First-principles data

At the DFT-PBEsol level, Ge7 Si4 Sn1 [P1, No. 1] (+1.6% (001) biaxial strain) shows a softest optical mode frequency at q = 0 (negative if unstable) of 60.54 1/cm.

According to PET-MAD-S 1.6 (machine-learned potential), Mn1 Ni1 Ta1 Ti1 [F-43m, No. 216] (-1% (001) biaxial strain) has a strain energy of -0.693 meV atom⁻¹ and an average of the two in-plane principal stresses (tension taken as positive) of 0.874 GPa.

At the rev-vdW-DF2 level, Al2 Hf1 Ta1 [Cmmm, No. 65] (in the TiTaAl2 lattice) shows a calculated band-gap energy of 0.00 eV.

According to DFT (r2SCAN), marcasite-type RuN2 (under 6 GPa pressure) has a softest optical mode frequency at q = 0 (negative if unstable) of 191.0 1/cm.

At the hybrid DFT (HSE06) level, Cr2 Mo3 V1 W2 [I4mm, No. 107] shows a formation energy of 0.22 eV/atom.

At the hybrid DFT (HSE06) level, Ni1 Si4 Ti1 [P4/mmm, No. 123] shows a DOS within ~0.2 eV of EF of 0.284 states/eV per atom.

At the hybrid DFT (HSE06) level, ScAlN2 [R-3m] (at 2.5 GPa) shows a calculated smallest direct gap of 3.838 eV.

According to DFT (r2SCAN), Sc1 Zr1 [Pbcm, No. 57] (2/2 SL) has an average bond length from Sc to its 12 closest atoms of 3.262 Å.

According to DFT-PBEsol, C4 Nb1 Ta1 V2 [Pmmm, No. 47] has a softest optical mode frequency at q = 0 (negative if unstable) of 87.49 1/cm.

According to PET-OMat-S (machine-learned potential), Mg3BN3 [P4/mmm] has a volume per atom of 10.9 Å³ per atom. Measurements on Mg3BN3 (P63/mmc) find a volume of 12.46 Å³/atom (diffraction).

According to hybrid DFT (HSE06), Ba2 Pb1 S1 Se3 Sn1 [Pm, No. 6] has a bulk modulus B of 31 GPa.

At the SOGGA level, Co2 P2 Zr1 [I4/mmm, No. 139] shows a softest optical mode frequency at q = 0 (negative if unstable) of 163.3 1/cm.

At the DD-r²SCANH level, B2 N1 P1 [Pmc21, No. 26] (biaxially strained by -3.6% in the (100) plane, cell otherwise fixed) shows a calculated smallest direct gap of 1.373 eV.

According to MN15, AgIn3As2S2 [P-4m2] (at 1.5 GPa) has a calculated band-gap energy of 2.06 eV.

At the DFT-PBEsol level, Ba2 F1 N2 [C2/c, No. 15] (+2% (001) biaxial strain) shows a softest optical mode frequency at q = 0 (negative if unstable) of 55.28 1/cm.

According to LDA+SOC, Mo2 S1 Se1 Te2 [Pm, No. 6] (in the Ti2SSeTe2 lattice) has a calculated band-gap energy of 0.00 eV.

According to DFT (r2SCAN), Be1 Se4 Te1 Zn4 [Imm2, No. 44] (remark: doubtful) has a mh* (harmonic average over directions) of 0.342 m₀.

At the hybrid DFT (HSE06) level, Ni1 Ru1 [P3m1, No. 156] (remark: doubtful: it includes the strain energy of another functional's geometry) shows a formation energy of 0.29 eV/atom.

At the PET-OMat-S (machine-learned potential) level, Ge3 Se1 Te2 [Immm, No. 71] shows a softest optical mode frequency at q = 0 (negative if unstable) of -108.2 1/cm.

According to rVV10, hexagonal GeSb4Te7 [P-3m1, No. 164] (ε_[1-100] = +2.4%, uniaxial) (remark: doubtful: the gap is so narrow that the bands may be crossed or inverted) has a calculated band-gap energy of 0.06 eV. When GeSb4Te7 (amorphous) is measured, the optical gap is 0.5 eV (film, optical transmission).

According to HSEsol+SOC, Cu4SnPbTe6 [Cm] has a volume per atom of 28.3 Å³ per atom.

According to PBEsol+SOC, magnetite (Fe3O4) [Fd-3m] has a DOS within ~0.4 eV of EF of 1.092 states/eV per atom and a maximum absolute local orbital moment of 0.057 μB.

According to hybrid DFT (HSE06), TaNbPd [P4/nmm] has a calculated band-gap energy of 0.00 eV.

According to hybrid DFT (HSE06), HfSi2GeS8 [Cmm2] has a formation energy of -0.51 eV/atom.

According to DFT (r2SCAN), K1 P2 Pt2 [I4/mmm, No. 139] has a ρ0 × λ (∥ c) of 326.7 10⁻¹⁶ Ω m².

According to DFT (r2SCAN), Sr2Au3Pb [R-3m] has a softest optical mode frequency at q = 0 (negative if unstable) of 29.06 1/cm.

According to mBJ, K2SrMgP2 [P-4m2] (remark: doubtful) has a mh* (harmonic average over directions) of 6.438 m₀.

At the DFT (r2SCAN) level, Bi1 Li1 Mg1 [R-3m, No. 166] (remark: without LO-TO splitting) shows a highest phonon wavenumber at q = 0 (without LO–TO splitting) of 295 1/cm.

According to DFT (r2SCAN), Hf1 O3 Pb1 [R3m, No. 160] (-0.75% (0001) biaxial strain) has a calculated band-gap energy of 3.49 eV. In experiments on unstrained Hf1 O3 Pb1 (perovskite, Pbam), the band gap is 3.4 eV (optical measurement).

At the DFT (r2SCAN) level, Zr6AlC [R-3] shows a DOS within ~0.2 eV of EF of 0.939 states/eV per atom.

At the HSE06+BSE level, Ca1 O3 [Aea2, No. 41] shows an Eb (lowest direct exciton) of 2.482 eV.

At the DFT (r2SCAN) level, Nb2 W1 [I4/mmm, No. 139] shows a volume per atom of 17.2 Å³ per atom.